lanthanum palladium germanide LaPd6Ge4 in P-6m2, No. 187 by DFT-r2SCAN => reflectivity for light of wavelength 450 nm 47 %, reflectivity for light of wavelength 550 nm 50 %, reflectivity for light of wavelength 633 nm 50 %, reflectivity for light of wavelength 650 nm 51 %
lanthanum molybdenum nitride LaMoN3 in Ama2, No. 40 by DFT-r2SCAN => formation energy per atom -1.08 eV/atom
SrAg10In2 in Fmmm by DFT-r2SCAN => closest Ag–Ag contact distance 2.78 Å, closest In–In contact distance 2.81 Å, dNN(Sr–Ag) 3.42 Å
Ba2Ru2Ga5 intermetallic in P4/mmm, No. 123 by DFT-r2SCAN => barium 5p occupation number per atom 5.9, occupied Ba 5p band centre relative to EF -14.12 eV, ruthenium 4d occupation number per atom 7.5, occupied Ru 4d band centre relative to EF -2.28 eV, gallium 4s occupation number per atom 1.4, occupied Ga 4s band centre relative to EF -6.04 eV
sodium thallium zinc iodide NaTlZnI4 in P21/m, No. 11 by r2SCAN+rVV10 => convex hull distance ΔE_hull 23 meV atom⁻¹, atomisation energy per atom 2.47 eV/atom, density ρ 5.16 g/cm^3, E_form (SOC) -0.860 eV/atom
V10Ge6C in P-31m by DFT-r2SCAN => cell volume per atom 13.1 Å³/atom
yttrium aluminum selenide Y5AlSe4 in I4/m, No. 87 by DFT-r2SCAN => N_4d(EF) of Y in states/(eV·Y atom) 0.49, N_3p(EF) of Al in states/(eV·Al atom) 0.24, N_4p(EF) of Se in states/(eV·Se atom) 0.059
copper cobalt tin selenide (Cu2CoSnSe4) in I-42m, No. 121 by DFT-r2SCAN => compression modulus 65 GPa; vs expt.: bulk modulus 51.2 GPa (stannite, ceramic, 300 K, ultrasonic)
lithium copper protactinium sulfide Li2CuPa2S6 in C2/m, No. 12 by DFT-r2SCAN => dNN(Cu–S) 2.28 Å, dNN(Li–S) 2.62 Å, dNN(Pa–S) 2.63 Å
Ta2Mn3Fe intermetallic in R-3m, No. 166 by DFT-r2SCAN => ħω_p 2.18 eV, Fermi-surface rms average of vF 1.66 ×10⁵ m/s, bulk resistivity × electron mean free path 18.9 ×10⁻¹⁶ Ω m², minimum plasma frequency 2.09 eV, maximum plasma frequency 2.35 eV, ρλ along the most favorable axis 16.7 ×10⁻¹⁶ Ω m²
TbRh2Si2 in I4/mmm by DFT-r2SCAN (remark: metallic, and in good metals electrons carry most of the heat) => K/G 1.71, P-wave velocity VP 5.87 km/s, vt 3.36 km/s, mean acoustic wave velocity 3.74 km/s, Debye characteristic temperature 439 K, minimal lattice thermal conductivity (k_min) 1.1 W/m·K
MgZr4Co2In4 intermetallic in P2/m, No. 10 by DFT-r2SCAN => cell volume per atom 20.3 Å³/atom
MgCuZn in Imma by DFT-r2SCAN => Im ε_inter at ħω = 3 eV 12, Im ε_inter at ħω = 5 eV 3.4
ScBa3Te2O9 in P-3m1, No. 164 by DFT-r2SCAN => ħω_p (intraband, unscreened) 2.02 eV, minimum unscreened plasma energy over polarizations 1.24 eV, lowest-energy plasmon 0.96 eV, interband absorption edge 1.59 eV, width of the transparency window above the plasmon 0.63 eV, solar absorptance αs (opaque) 80 %
lanthanum bismuth oxide LaBi5O9 in Cm, No. 8 by r2SCAN with spin–orbit coupling => valence-band spin splitting 4 meV, VB spin-splitting coefficient α 0.06 eV Å, CB spin splitting 48 meV, spin-splitting parameter α of the conduction band 0.23 eV Å
yttrium beryllium arsenide YBe3As3 in R-3, No. 148 by DFT-HSE06 => computed smallest direct gap 1.47 eV, computed band gap with SOC 0.62 eV, computed minimum vertical band gap in the presence of SOC 1.35 eV
Gd2O2Se in P-3m1 by DFT-r2SCAN => average QTAIM atomic volume of Gd 15.5 Å3, average QTAIM atomic volume of O 14.5 Å3, average QTAIM atomic volume of Se 30.2 Å3
rubidium barium chloride Rb6BaCl8 in Fm-3m, No. 225 by r2SCAN+rVV10 => computed smallest direct gap 5.68 eV
Mg4Zn2In intermetallic in R-3m, No. 166 by DFT-r2SCAN => avg. Bader charge (Mg) 1.43 e, avg. Bader charge (Zn) -2.14 e, avg. Bader charge (In) -1.44 e
Hf4AuAl3 intermetallic in Pmm2, No. 25 by DFT-r2SCAN => cell volume per atom 19.0 Å³/atom
YAl8 in Pnma by DFT-r2SCAN => avg. Bader charge (Y) 1.46 e, avg. Bader charge (Al) -0.18 e
NiTi2O2(PO4)2 in P21/c by r2SCAN+U shifted to the HSE06 gap => real part of the refractive index at 589 nm with the electric field 12° off the a axis 1.87, real part of the refractive index for E ∥ b at 589 nm 1.89, n at 589 nm along the indicatrix axis 13° from the crystallographic c axis 2.08
Mg8PdCu2 intermetallic in C2/m, No. 12 by DFT-r2SCAN => N_4d(EF) of Pd in states/(eV·Pd atom) 0.11, N_3d(EF) of Cu in states/(eV·Cu atom) 0.041
potassium magnesium oxide K6MgO4 in P63mc, No. 186 by GW (G₀W₀@r2SCAN) => computed band gap 3.99 eV
La12Co5Ru intermetallic in C2/m, No. 12 by r2SCAN+rVV10 => computed band gap 0.00 eV
C12H11NO2S in P-1, No. 2 by r2SCAN+rVV10 => convex hull distance ΔE_hull 324 meV atom⁻¹, atomisation energy per atom 4.91 eV/atom, density ρ 1.39 g/cm^3
SrFe2B6 in Immm by DFT-r2SCAN => g(EF) 0.22 per eV per atom
platinum zinc silicide Pt2ZnSi2 in C2/m, No. 12 by DFT-r2SCAN => ħω_p (intraband, unscreened) 4.43 eV, minimum unscreened plasma energy over polarizations 4.04 eV, lowest-energy plasmon 18.21 eV, solar absorptance αs (opaque) 52 %, daylight transmittance of a 10 nm film 21 %, width of the hyperbolic region 0.00 eV
AgZnGaTe3 in Cm by r2SCAN+rVV10 => electron effective mass 0.11 m₀
ZrNbNi6 intermetallic in P-6m2, No. 187 by DFT-r2SCAN => closest Ni–Ni contact distance 2.44 Å, dNN(Nb–Ni) 2.59 Å, dNN(Zr–Ni) 2.59 Å
TlTaSe3 in Pnma by DFT-HSE06 => computed smallest direct gap 0.65 eV, computed band gap with SOC 0.63 eV, computed minimum vertical band gap in the presence of SOC 0.65 eV
BiIn2S4 in P4/nnc by r2SCAN+rVV10 => pressure derivative of the band gap -2.2 meV/GPa, computed V(dE_g/dV) 0.05 eV, computed rate of change of the minimum vertical gap with the natural logarithm of volume -0.95 eV, modulus of hydrostatic compression 21.5 GPa